With GFN1-xTB (tight binding), we obtain for GeSi5C6 in P3m1, no. 156 a calculated lowest direct bandgap of 3.001 eV. With TPSS, we obtain for Ag3AsSe3 in R3c, no. 161 (pressure: 6 GPa) a calculated lowest direct bandgap of 0.933 eV. Calculations on ordered Ge0.25Si0.75O2 in Cmmm, no. 65 (uniaxial strain ∥ [010]: -1.5%) with GGA-PBE yield a calculated lowest direct bandgap of 3.693 eV. Calculations on Hf3SnO4H6 in Fm-3m, no. 225 (pressure: 12 GPa) with mBJ yield a calculated lowest direct bandgap of 1.806 eV. Calculations on monoclinic HfO2 in P21/c with vdW-DF-C09 yield a calculated lowest direct bandgap of 4.080 eV. As measured, it has a smallest direct gap of 5.61 eV (monoclinic, powder, 300 K, diffuse reflectance). With HSE, we obtain for TiHfLaLiO6 in F-43m, no. 216 (pressure: 5 GPa) a calculated lowest direct bandgap of 3.936 eV. With GGA-PBE, we obtain for AlCdS2Cl in P2/m, no. 10 (constrained to the CdScS2Cl lattice) a calculated lowest direct bandgap of 1.446 eV. Calculations on MgZnO2 in R3m (+0.8% biaxial strain in the (0001) plane) with LDA yield a calculated lowest direct bandgap of 1.629 eV. Experimentally, MgZnO2 (alloy, P63mc) has a band gap of 4.5 eV (film). With GLLB-SC, we obtain for wurtzite LiF ((11-20)-plane biaxial strain: -2%) a calculated lowest direct bandgap of 13.58 eV. Measurements on unstrained LiF (rock salt, Fm-3m) find a band gap of 13.7 eV (mostly low-temperature values). With HSE06@PBE, we obtain for the lanthanum yttrium oxide LaYO3 in P3m1, no. 156 (+4.5% biaxial (10-10) strain at constant perpendicular cell length) a calculated lowest direct bandgap of 5.735 eV. With GGA-PBE, we obtain for a sheet of BiCl3 (+1.2% biaxial strain in its plane) a calculated lowest direct bandgap of 3.403 eV. Calculations on the lead hafnium titanium oxide Pb3HfTi2O9 in P-3m1, no. 164 with mBJ yield a calculated lowest direct bandgap of 2.959 eV. With LDA, we obtain for the gallium aluminum nitride Ga5AlN6 in Pm, no. 6 a calculated lowest direct bandgap of 2.233 eV. With AM05, we obtain for beta-quartz GeO2 in P6_222, no. 180 a calculated lowest direct bandgap of 2.820 eV. In the lab, GeO2 (rutile, P42/mnm) shows a band gap of 4.68 eV (10 K, optical absorption). Calculations on Cd3HgS3Se in P3m1, no. 156 with HSE06@PBE yield a calculated lowest direct bandgap of 0.860 eV. Calculations on a sheet of HfSeTe (+3% biaxial strain in its plane) with GGA-PBEsol (remark: doubtful: the gap is so narrow that the bands may be crossed or inverted) yield a calculated lowest direct bandgap of 0.728 eV. With GGA-PBEsol, we obtain for rutile-type CaBr2 in P4_2/mnm, no. 136 (uniaxial strain ∥ [110]: -2%) a calculated lowest direct bandgap of 4.367 eV. Calculations on rhombohedral KNbO3 in R3m with B3PW91 yield a calculated lowest direct bandgap of 4.674 eV. With GW (G₀W₀@PBE), we obtain for TiGeC2 in P3m1, no. 156 a calculated lowest direct bandgap of 1.974 eV. With HSE06@PBE, we obtain for Li2O in Fm-3m a calculated lowest direct bandgap of 7.166 eV. With GGA-PBE, we obtain for Sc5InN6 in Cmmm (-1% biaxial strain in the (001) plane) a calculated lowest direct bandgap of 0.456 eV. With HSE06@PBE, we obtain for GeC in P3m1 a calculated lowest direct bandgap of 4.185 eV. With r²SCAN, we obtain for pyrite-type HAlO2 (under uniaxial strain of +2.4% in the [001] direction, other dimensions fixed) a calculated lowest direct bandgap of 6.114 eV. With r2SCANh, we obtain for Si in C2/m, no. 12 ((001)-plane biaxial strain: +0.8%) (remark: doubtful: the step to a band edge, which was taken from another method's bands, may not hold here) a calculated lowest direct bandgap of 1.030 eV. In experiments on unstrained Si (Fd-3m), the smallest direct gap is 3.3 eV (approximate direct optical transition threshold).